Calculated properties

crystal & space group & case & experiment & theory & remark & result \\
\hline
Rb2AgIrCl6 & I4/m, No. 87 & - & - & rMS-RPBEl & - & theoretical band gap 1.24 eV \\
CrCu$_{3}$As$_{2}$ & P$\bar{4}$m2, no. 115 & - & - & DFT (PBEsol) & - & volume 13.7 Å³/atom \\
ScSbS$_{2}$ & P1, no. 1 & - & - & DFT (PBEsol) & without LO-TO splitting & highest zone-center phonon frequency 340 cm-1 \\
NaH$_{2}$I & P2$_{1}$/m, no. 11 & - & - & PBEsol+D3 & - & lowest optical phonon at the zone centre (negative if imaginary) -117.7 cm⁻¹ \\
omega-Ti & - & under uniaxial strain of -0.75% in the [0001] direction & unstrained Ti (P63/mmc): volume 17.66 Å³/atom (diffraction) & r2SCAN meta-GGA & - & volume 16.9 Å³/atom \\
CaNi2AgZn2 & P-3m1 & - & - & DFT (PBEsol) & - & formation energy -0.12 eV/atom \\
lithium niobite (LiNbO$_{2}$) & - & +2% biaxial strain parallel to (10$\bar{1}$0) & - & HSE06 hybrid DFT & without LO-TO splitting & highest zone-center phonon frequency 718 cm-1 \\
rock-salt MgSe & Fm-3m & - & - & PET-OMAD-S+D3(BJ) (machine-learned potential) & - & volume 19.4 Å³/atom \\